First-principles data

Measurements on unstrained PbFCl (P4/nmm) find a band gap of 5.2 eV (single crystal, reflection spectroscopy). With HSE06@PBE, we obtain for matlockite (PbFCl) [P4/nmm, #129] ((001) plane strained biaxially by -1.5%) a computed band gap of 4.42 eV. Calculations on trigonal Zn2CdTe3 [P3m1, #156] with GLLB-SC yield a computed band gap of 1.73 eV. Calculations on Si5C3Ge2 [I-4m2] (+3% biaxial strain in the (001) plane) with r²SCAN+rVV10 yield a computed band gap of 0.00 eV. Experiment gives BAs (zincblende, F-43m) a band gap of 1.83 eV (single crystal, UV-Vis transmission). Calculations on wurtzite BAs [P63mc] with PBE yield a computed band gap of 1.37 eV. In the lab, unstrained LiNiO2 (R-3m) shows a band gap of 0.4 eV (powder). Calculations on LiNiO2 [C2/m] (+3% biaxial strain in the (100) plane) with PBE yield a computed band gap of 0.00 eV. With HSE06@PBE, we obtain for trigonal Ga4Te2SeS [P3m1, #156] a computed band gap of 0.49 eV. Calculations on tetragonal Sr2NaSiI [P4mm, #99] (+2.25% [100]/[001] shear strain) with HSE06 yield a computed band gap of 0.28 eV. Calculations on SrAl2SnO6 [R32] with LDA yield a computed band gap of 0.72 eV. With HSE06@PBE, we obtain for orthorhombic WHfO5 [Pmn21, #31] (uniaxial [100] strain of -3.6%, laterally clamped) a computed band gap of 2.65 eV. In experiments on NbPb2ScO6 (alloy, Pm-3m), the band gap is 3.2 eV (optical absorption edge). With HSE06, we obtain for orthorhombic NbPb2ScO6 [Pmm2, #25] a computed band gap of 3.45 eV. Experiment gives Mg0.5Zn0.5O (alloy) a band gap of 4.5 eV (film, metastable solid solution). Calculations on tetragonal ordered Mg0.5Zn0.5O [P4/mmm, #123] ((100) plane strained biaxially by -2.25%) with GW (G₀W₀@PBE) yield a computed band gap of 3.20 eV. With r2SCAN, we obtain for trigonal Cr2NaK3O8 a computed band gap of 3.11 eV. As measured, InP (F-43m) has a band gap of 1.35 eV (cubic (-43m)). Calculations on zinc-blende InP [F-43m] with LDA yield a computed band gap of 0.41 eV. In experiments on ZrAl3 (I4/mmm), the band gap is 0 eV (tetragonal, a metal, no gap). Calculations on D023 ZrAl3 [I4/mmm] with revTPSS yield a computed band gap of 0.00 eV. Calculations on tetragonal ordered GaP0.5Sb0.5 [P-4m2, #115] with GW (G₀W₀@PBE) yield a computed band gap of 0.74 eV. With LAK, we obtain for orthorhombic ordered W0.5Mo0.5 [Cmmm, #65] (-3.6% (001) biaxial strain, out-of-plane dimension fixed) a computed band gap of 0.00 eV. With HSE06@PBE, we obtain for rhombohedral ordered Si0.75Ge0.25O2 [R-3, #148] ((0001) plane strained biaxially by +1.5%) a computed band gap of 4.15 eV. Experimentally, Cr2MgO4 (Fd-3m) has a band gap of 2.98 eV (nanostructure). Calculations on spinel Cr2MgO4 with PBE (remark: not the ground state) yield a computed band gap of 1.06 eV. With PBEsol, we obtain for trigonal VTaCN [P31m, #157] (-0.75% strain applied along the [11-20] axis) a computed band gap of 0.00 eV. With WC, we obtain for a nanosheet of InBr a computed band gap of 2.33 eV. With LDA, we obtain for monoclinic Ga6P4SbAs [Pm, #6] ((001) plane strained biaxially by -3.6%) a computed band gap of 0.19 eV. Calculations on a nanosheet of ordered SnS0.5Se0.5 with HSE06 yield a computed band gap of 1.62 eV. With r²SCAN0, we obtain for rhombohedral ZnCdAsCl [R3m, #160] a computed band gap of 0.48 eV. With PBE0, we obtain for monoclinic Pt3S2Se4 [C2/m, #12] a computed band gap of 0.62 eV.